Simulation summary

[DFT-r2SCAN] V2Cr3Si (space group P-1): mass per unit volume = 6.32 g/cm³, energy relative to the most stable decomposition products = 81 meV per atom, cohesive energy = 4.29 eV/atom, density of states at the Fermi level = 0.47 per eV per atom
[DFT-r2SCAN] AgAlTi2O6 (space group P2_1/m): enthalpy of formation = -2.76 eV/atom
[DFT-r2SCAN] dipotassium oxide (K2O) (space group Pnma): K0 = 29 GPa
[r²SCAN+rVV10] ScTi4P5 (space group R-3m): enthalpy of formation = -1.38 eV/atom
[DFT-r2SCAN] NaSrNb3Te3O18 (space group P-3m1): computed smallest direct gap = 1.77 eV
[DFT-r2SCAN] Ba3Fe4Zn2As4P2 (space group I4mm): mass per unit volume = 5.87 g/cm³, energy relative to the most stable decomposition products = 16 meV per atom, cohesive energy = 3.83 eV/atom, density of states at the Fermi level = 0.05 per eV per atom
[DFT-r2SCAN] YCrMoN4 (space group P4_122): volume per atom = 12.1 Å3/atom
[r²SCAN+U+rVV10] Co2ClF3 (space group C2/m): mass per unit volume = 4.10 g/cm³, energy relative to the most stable decomposition products = 29 meV per atom
[r²SCAN+U] Cu2FeAlO5 (space group P-1): mass per unit volume = 5.25 g/cm³, energy relative to the most stable decomposition products = 73 meV per atom
[DFT-r2SCAN] NbMn4P5 (10-15) (space group P-6m2): surface energy γ = 1.26 J m-2
[DFT (LDA)] Mn3Zn (space group Cmcm): magnetisation μ₀M with spins free to rotate = 0.00 T, stabilisation of the most favourable collinear or non-collinear magnetic structure with respect to FM = 224 meV per magnetic atom
[r²SCAN+rVV10] TaPd2Se4 (space group P2_1/m): enthalpy of formation = -0.52 eV/atom
[DFT-r2SCAN] Sr3WCr2MnCu2 (space group Cmcm): enthalpy of formation = 0.09 eV/atom
[r²SCAN+U+rVV10] Mg2MnSnO6 (space group R3): enthalpy of formation = -2.36 eV/atom
[r²SCAN+U] La4Cr4O11 (space group Pm): mass per unit volume = 6.62 g/cm³, energy relative to the most stable decomposition products = 64 meV per atom
[DFT-HSE06] GeTcO4 (space group Pmn2_1): magnetic moment per atom = 0.00 Bohr magnetons per atom
[DFT-r2SCAN] Mg2CoPd (space group Fm-3m): mass per unit volume = 5.77 g/cm³, energy relative to the most stable decomposition products = 161 meV per atom, cohesive energy = 3.30 eV/atom, density of states at the Fermi level = 0.34 per eV per atom
[DFT-r2SCAN] YZn2 (space group Imma), (011) surface: surface energy γ = 1.08 J m-2
[DFT-r2SCAN] Y2PtZrO6 (space group Cm): K0 = 177 GPa
[AFQMC on cohesion (against r²SCAN+rVV10)] NaLi3Sr2S4 (space group P3m1): AFQMC correction to the cohesive energy = -0.11 eV/atom
[r²SCANh] cupric oxide (CuO) (space group C2/c): maximum local magnetic moment = 0.68 μ_B, μ_0M_s = 0.00 T, energy change from FM to the most stable non-FM ordering = -58 meV per magnetic atom; vs experimental value: CuO (monoclinic tenorite, AF1 collinear AFM phase, C2/c): ordered moment = 0.68 μB (for Cu, neutron diffraction)
[r²SCAN+U, by a search for non-collinear orders] MgW2O6 (space group Pmn21): net magnetic moment (non-collinear calculation) = 0.00 μB per formula unit
[r²SCAN+U+rVV10] Co2Sb2O5 (space group P-1): magnetic moment per atom = 0.00 Bohr magnetons per atom
[r²SCAN+rVV10] Cu3AsP (space group Cmcm): volume per atom = 15.0 Å3/atom